DFT results

crystal	space group	expt.	functional	remark	V/N [A^3/atom]
hexagonal WC	P-6m2	volume 10.38 Å³/atom (diffraction)	LDA	-	10.1
layered perovskite strontium pyroniobate	Cmc2₁	volume 13.58 Å³/atom (diffraction)	revPBE+D3	-	13.9
LaIr2	Fd-3m	volume 18.92 Å³/atom (diffraction)	r²SCAN0	-	18.7
CaB3O3(OH)5·4H2O	P21/c	-	vdW-DF-cx	it relaxed far from the starting structure	8.2
tetragonal palladium sulfide	-	volume 17.08 Å³/atom (diffraction)	r²SCANh	-	17.3
L12 LuPt₃	-	volume 16.33 Å³/atom (diffraction)	SCAN	-	16.2
Cs2CdGe3Se8	P212121	volume 31.10 Å³/atom (293 K, diffraction)	revPBE+D3	-	30.3
Na₂SO₃ (sodium sulfite)	P-3	volume 13.10 Å³/atom (diffraction)	HSEsol	-	12.8
Tl₂O (thallium(I) oxide)	R-3m	volume 22.51 Å³/atom (diffraction)	AM05	-	23.3
trirutile magnesium tantalate	-	volume 11.38 Å³/atom (diffraction)	HSE06+D3	-	11.2
Tb3Fe5O12	Ia-3d	volume 12.02 Å³/atom (diffraction)	vdW-DF2	-	12.7
cubic cesium sodium iron chloride	-	volume 27.64 Å³/atom (300 K, diffraction)	vdW-DF3-opt2	-	27.0
BiTeCl (bismuth tellurochloride)	P6₃mc	-	PBEsol	-	32.8
B19 TiPt	-	TiPt (Pm-3m): volume 16.26 Å³/atom (diffraction)	LDA	-	14.8
TlBiTe2	R-3m	-	HSE06+D3	-	32.9
half-Heusler HfCoSb	F-43m	-	rVV10	-	19.0
Cs2SnP2Se6	P21/c	volume 32.97 Å³/atom (293 K, diffraction)	optB88-vdW	-	33.2
Y₅Sn₃	P6₃/mcm	volume 28.03 Å³/atom (diffraction)	PBE+D3	-	27.7
H₃PO₄ (phosphoric acid)	P2₁/c	volume 9.51 Å³/atom (295 K, diffraction)	HSEsol	-	10.3
monoclinic gallium telluride	C2/m	volume 29.94 Å³/atom (diffraction)	BLYP	it relaxed far from the starting structure	58.0
vanadium aluminum carbide MAX phase	-	-	PBE	-	12.0
Na₂In₂GeSe₆	Cc	volume 28.33 Å³/atom (293 K, diffraction)	HSE06	-	29.8
Li2ZnSnSe4	Pc	volume 24.45 Å³/atom (296 K, diffraction)	B3LYP	-	26.1
RbBa₂P₅O₁₅	Pc	volume 14.94 Å³/atom (173 K, diffraction)	r²SCAN	-	15.2